First-principles data

With RS-DDH, we obtain for Ca3BSbO3 [P63/mmc, no. 194] a theoretical lowest direct bandgap of 3.635 eV. With optB88-vdW, we obtain for Ba3AlO4F [I4/mcm] a theoretical lowest direct bandgap of 4.067 eV. Calculations on Ba3Sc4O9 [R-3] with r2SCAN+rVV10 yield a theoretical lowest direct bandgap of 4.226 eV. Calculations on Cs2MgCdAs2 [P-4m2, no. 115] with DFT-HSE06 yield a theoretical lowest direct bandgap of 1.320 eV. Calculations on Cd3Mg3S2Se4 [P-3m1] with TM yield a theoretical lowest direct bandgap of 1.158 eV. Calculations on RbB3S5 [P1] (on the lattice of KB3S5) with AM05 yield a theoretical lowest direct bandgap of 2.465 eV. With r2SCAN0, we obtain for CdZnSe2 [P-4m2] a theoretical lowest direct bandgap of 2.759 eV. Experiment gives CdZnSe2 (alloy, F-43m) a band gap of 2.1 eV (experimental value quoted from Adachi's 2009 compilation). With GLLB-SC, we obtain for BaMgAsH [P3m1] (on the lattice of BaMgSbH) a theoretical lowest direct bandgap of 3.420 eV. Calculations on LaHBr2 [P63/mmc, no. 194] with PBEsol+U+SOC yield a theoretical lowest direct bandgap of 3.454 eV. With DD-r2SCANH, we obtain for MgHgSe2 [P21/m] a theoretical lowest direct bandgap of 1.552 eV. Calculations on MoN2 [P-6m2, no. 187] (external pressure of 10 GPa) with DFT-HSE06 yield a theoretical lowest direct bandgap of 1.874 eV. With DFT-HSE06, we obtain for GaAl4P2As3 [I-4m2, no. 119] a theoretical lowest direct bandgap of 2.263 eV. With r2SCAN+D3(BJ)-ATM, we obtain for orthorhombic YInO3 (+3% (001) biaxial strain) a theoretical lowest direct bandgap of 3.229 eV. With DFT-HSE06, we obtain for CdGaAlSSe3 [P1, no. 1] (+1% (001) biaxial strain) a theoretical lowest direct bandgap of 2.895 eV, a strain energy E_s of 0.693 meV atom⁻¹ and a mean in-plane stress (negative in compression) of 0.430 GPa. Calculations on Li2PbSSe2 [Cmc21, no. 36] with DFT-HSE06 yield a theoretical lowest direct bandgap of 1.869 eV. With DFT-HSE06, we obtain for Sc2Te3 [C2/c, no. 15] (external pressure of 2 GPa) a theoretical lowest direct bandgap of 0.835 eV. Calculations on CsRbH2I4 [I422] with DFT-PBEsol yield a theoretical lowest direct bandgap of 3.826 eV. Calculations on Zn2SnO4 [Cmmm, no. 65] with PBE0 yield a theoretical lowest direct bandgap of 3.337 eV. Calculations on NaBi2TaO6 [R3, no. 146] (+1.5% (10-10) biaxial strain) with DFT-HSE06 yield a theoretical lowest direct bandgap of 4.347 eV. With DFT-HSE06, we obtain for Ba3Ti2O7 [Fmm2, no. 42] ([010] axis strained uniaxially by -0.75%) a theoretical lowest direct bandgap of 4.078 eV. Calculations on ordered Ga0.75Al0.25Sb [Pm, no. 6] with HISS yield a theoretical lowest direct bandgap of 1.074 eV. Calculations on Al5P2AsSb2 [R3m, no. 160] with r2SCAN0 yield a theoretical lowest direct bandgap of 2.043 eV. With DFT-HSE06, we obtain for Na4Br2IClF4 [Amm2, no. 38] a theoretical lowest direct bandgap of 3.119 eV and a hole conductivity effective mass (directional harmonic mean) of 2.227 mₑ. With B3LYP, we obtain for Na2HgO2 [I4/mmm, no. 139] ([100] axis strained uniaxially by -0.5%) a theoretical lowest direct bandgap of 3.442 eV.